Calculated properties

RPBE gives honeycomb sodium iridate a lattice constant a of 5.590 Å, a lattice constant b of 9.670 Å, a lattice constant c of 5.737 Å and a cell angle β of 109.46 degrees. In experiments on it, a = 5.43, b = 9.4, c = 5.61 Å (single crystal, single-crystal XRD, on the paper's own axes). DFT-HSE06 predicts that Ga$_2$Na$_2$GeS$_6$ (Fdd2) has a lattice constant a of 12.574 Å, a lattice constant b of 22.770 Å and a lattice constant c of 7.416 Å. When it is measured, a = 12.405, b = 22.73, c = 7.274 Å (293 K, diffraction, on the paper's own axes). RPBE predicts that rhombohedral perovskite cesium germanium bromide (remark: it relaxed far from the starting structure) has a lattice constant a of 8.248 Å and a lattice constant c of 12.786 Å. Experimentally, CsGeBr3 (R3m) has a = 7.905, c = 9.976 Å (powder X-ray diffraction). RPBE gives thallium selenate (Pnma) (remark: it relaxed far from the starting structure) a lattice constant a of 8.222 Å, a lattice constant b of 6.137 Å and a lattice constant c of 15.685 Å. Measurements on Tl2SeO4 (Pnma) find a = 7.939, b = 6.084, c = 10.965 Å (diffraction, on the paper's own axes). vdW-DF2 predicts that Pt$_2$B (P6$_3$/mmc) has a lattice constant a of 3.056 Å and a lattice constant c of 10.617 Å. DFT-HSE06 gives Dy-211 (BaDy<sub>2</sub>CuO<sub>5</sub>) a lattice constant a of 12.139 Å, a lattice constant b of 5.648 Å and a lattice constant c of 7.153 Å. In the lab, it shows a = 12.206, b = 5.673, c = 7.136 Å (diffraction, on the paper's own axes). HSE06+D3 predicts that A15 triniobium aluminide (Pm$\bar{3}$n) has a lattice constant a of 5.077 Å. Experimentally, it has a = 5.187 Å (experimental column of Table I). DFT (LDA) predicts that samarium aluminate (Pnma) has a lattice constant a of 5.230 Å, a lattice constant b of 7.382 Å and a lattice constant c of 5.227 Å. Measurements on it find a = 5.29, b = 7.474, c = 5.291 Å (diffraction, on the paper's own axes). MS2 gives yttrium dialuminide (Fd$\bar{3}$m) a lattice constant a of 7.841 Å. Experimentally, YAl2 (Fd-3m) has a = 7.864 Å (X-ray diffraction). HSE06+D3 gives beta-lead dioxide a lattice constant a of 4.926 Å and a lattice constant c of 3.354 Å. In the lab, PbO2 (P42/mnm) shows a = 4.94, c = 3.36 Å (rutile type). vdW-DF-cx predicts that monoclinic tungsten trioxide (P2$_1$/c) has a lattice constant a of 7.463 Å, a lattice constant b of 7.395 Å, a lattice constant c of 10.499 Å and a cell angle β of 133.81 degrees. As measured, it has a = 7.297, b = 7.528, c = 7.68 Å (monoclinic, powder, P21/n setting, XRD Rietveld refinement, on the paper's own axes). rev-vdW-DF2 predicts that FeGa3 (P42/mnm) has a lattice constant a of 6.236 Å and a lattice constant c of 6.544 Å. Experimentally, it has a = 6.263, c = 6.556 Å (tP16).